Computed values

## HfTaGa in P4/nmm
SevenNet-l3i5 (machine-learned potential) results
volume per atom: 18.7 Å3/atom

## C15 NbCr2, (001)-plane biaxial strain: +0.5%
HISS results
volume per atom: 13.3 Å3/atom
expt.: unstrained NbCr2 (Fd-3m): volume 14.13 Å³/atom (diffraction)

## ordered Hg0.75Zn0.25S0.25Te0.75 in R3m
mBEEF results
volume per atom: 31.0 Å3/atom

## Zr2As in I4/mmm, +2% uniaxial strain along [001]
PBEsol results
volume per atom: 19.3 Å3/atom

## In4Al2NSbAs4 in Pm, ε_[100] = +0.5%, uniaxial
r²SCAN results
volume per atom: 25.1 Å3/atom

## ordered Ta0.5Nb0.5VO5 in Amm2
PBEsol+U results
volume per atom: 15.4 Å3/atom

## LiAgAl2Te4 in I-4
LDA results
volume per atom: 28.6 Å3/atom

## ordered Si0.5Sn0.5 in I213
BLYP results
volume per atom: 28.0 Å3/atom

## ScInZnSe3 in Cmcm
r2SCAN+rVV10 results
volume per atom: 24.1 Å3/atom

## I2Br in C2, ε_[010] = +3%, uniaxial
MACE-MPA-0+D3(BJ) (machine-learned potential) results
volume per atom: 41.3 Å3/atom

## ordered RbSi0.5Ge0.5H3 in Pm
r2SCAN+SOC results
volume per atom: 18.6 Å3/atom

## Nb10AgAu in C2/m
MACE-MPA-0 (machine-learned potential) results
volume per atom: 18.1 Å3/atom

## 1T-PdSe2
rVV10 results
volume per atom: 21.0 Å3/atom
expt.: PdSe2 (Pbca): volume 21.20 Å³/atom (diffraction)

## PtAgZn2 in Fm-3m
r²SCAN results
volume per atom: 14.8 Å3/atom

## In3BAsSb3 in R3m
AM05 results
volume per atom: 29.4 Å3/atom

## ordered Cd0.2Mg0.2Zn0.6S0.2Te0.8 in Cm
PBEsol results
volume per atom: 28.1 Å3/atom